Calculated properties

barium nitride (Ba₃N₂) (space group R3̄c, rhombohedral) by DFT-r2SCAN -> volume 26.5 Å³/atom
BaCu4O3 (space group I-4) by DFT-r2SCAN -> volume 16.2 Å³/atom
MgGeTeO₆ (space group P312, trigonal) by DFT-PBE -> volume 11.3 Å³/atom
tetragonal Ni₂BaAs₂ (space group I4/mmm, tetragonal) by DFT-r2SCAN -> volume 20.1 Å³/atom
barium gold indium oxide (Ba₂AuInO₄) (space group P4/mmm, tetragonal) by DFT-r2SCAN -> volume 18.4 Å³/atom
strontium magnesium tin telluride (SrMgSnTe₄) (space group I222, orthorhombic) by r2SCAN+rVV10 -> volume 35.1 Å³/atom
zirconium nickel aluminum silicide (Zr₃Ni₂Al₉Si₂) (space group I4/mmm, tetragonal) by DFT-r2SCAN -> volume 16.2 Å³/atom
AlAg₂BS₄ (space group I4̄, tetragonal) by DFT-r2SCAN -> volume 18.6 Å³/atom
RePN₄ (space group R3̄m, rhombohedral) by r2SCAN+rVV10 -> volume 16.8 Å³/atom
TlSbP₂Se₆ (space group P2₁, monoclinic) by r2SCAN+rVV10 -> volume 27.0 Å³/atom
lithium vanadium fluoride (LiVF₃) (space group R3c, rhombohedral) by DFT-PBE -> volume 11.3 Å³/atom
K2NaSb (space group P63/mmc) by HSEsol -> volume 36.5 Å³/atom
FeOCl (space group I41md) by r2SCAN+U -> volume 16.1 Å³/atom; vs experiment: FeOCl (Pmmn): volume = 16.47 Å³/atom (diffraction)
LiVI3 (space group R3c) by DFT-PBE -> volume 29.9 Å³/atom
ytterbium nickel beryllium silicide (YbNiBeSi₂) (space group I4̄m2, tetragonal) by DFT-r2SCAN -> volume 14.3 Å³/atom
palladium rhodium telluride (Pd₂RhTe₂) (space group Ibam, orthorhombic), no spin by DFT-r2SCAN -> volume 19.5 Å³/atom
potassium zinc iodide (K₂ZnI₄) (space group Cmcm, orthorhombic) by r2SCAN+rVV10 -> volume 43.7 Å³/atom
AlB2-type Ga₂Ba (space group P6/mmm, hexagonal) by DFT-r2SCAN -> volume 28.9 Å³/atom
cesium copper chromium selenide (CsCu₂CrSe₄) (space group Ama2, orthorhombic) by DFT-r2SCAN -> volume 26.9 Å³/atom
Ac₅SbSe₄ (space group P6₃/mmc, hexagonal) by r2SCAN+rVV10 -> volume 32.9 Å³/atom
intermetallic UPtIn (space group P6̄2m, hexagonal) by DFT-r2SCAN -> volume 22.3 Å³/atom
TlAgCd2Se4 (space group Pmn21) by r2SCAN+rVV10 -> volume 28.6 Å³/atom
B-type Lu₂O₃ by DFT-r2SCAN -> volume 12.8 Å³/atom; vs experiment: Lu2O3 (I213): volume = 14.02 Å³/atom (diffraction)
copper chromium fluoride (CuCrF₅) (space group C2/c, monoclinic) by DFT-r2SCAN -> volume 12.0 Å³/atom